{"compound": "C16H11BrO", "space_group": "P21/c", "system": "at 1.5 GPa", "experiment": "C16H11BrO (P21/c) at ambient pressure: volume = 10.64 Å³/atom (153 K, diffraction)", "method": "rVV10", "V/N [Å^3/atom]": 9.4}
{"compound": "MgVF6 (magnesium vanadium fluoride)", "space_group": "P4/mmm", "system": "P4/mmm configuration, 67% heteroatomic pairs", "method": "r²SCAN", "net spin moment [μ_B/atom]": 0.12}
{"compound": "Be4CdZn2STe6", "space_group": "Cm", "method": "HSE", "calculated E_g [eV]": 2.48}
{"compound": "RuCuP (ruthenium copper phosphide)", "space_group": "F-43m", "method": "GGA-PBEsol", "V/N [Å^3/atom]": 13.3}
{"compound": "AuIn2SnBi intermetallic", "space_group": "P3m1", "system": "(0001) plane strained biaxially by +1.5%", "method": "r²SCAN", "a-axis length [angstrom]": 4.611, "cell length c [angstrom]": 7.531, "ρ_calc [g/cm³]": 9.034, "avg. NN distance r_NN [angstrom]": 2.881, "minimum distance from Sn to its nearest neighbors [angstrom]": 2.958, "maximum first-shell bond length around tin [angstrom]": 3.328}
{"compound": "CoNiSi2 (cobalt nickel silicide)", "space_group": "P21", "system": "+3.6% biaxial strain in (010), no Poisson relaxation", "method": "GGA-PBEsol", "remark": "doubtful: the average over energy may be far from the value at the Fermi level itself, and can even change the other way", "density of states within about 0.2 eV of the Fermi energy [states/eV per atom]": 0.437}
{"compound": "TiRh4Zn2Ge (titanium rhodium zinc germanide)", "space_group": "I4mm", "method": "SevenNet-l3i5 (machine-learned potential)", "transverse elastic wave velocity in the polycrystal [km/s]": 1.827, "Debye temperature from elastic wave velocities [K]": 255.8}
{"compound": "InSeCl7", "space_group": "P1", "system": "at 3 GPa", "method": "HSE06+D3", "calculated lowest direct bandgap [eV]": 4.206}
{"compound": "CoWF6", "space_group": "R-3", "system": "on the lattice of CoCrF6", "method": "HSE", "calculated E_g [eV]": 1.92}
{"compound": "Zr2CrWN4 (zirconium chromium tungsten nitride)", "space_group": "C2/m", "method": "PBEsol+DMFT", "largest lasting magnetic moment of any d shell in the paramagnetic regime [μ_B]": 2.709, "largest instantaneous d-shell magnetic moment [μ_B]": 2.954}
{"compound": "CaSnC2O6", "space_group": "R-3", "method": "SCAN", "remark": "doubtful", "hole effective mass (harmonic mean over directions) [m₀]": 2.532}
{"compound": "Ru3Ti3GeSi2", "space_group": "P-62m", "method": "GGA-PBEsol", "bulk modulus B_0 [GPa]": 211}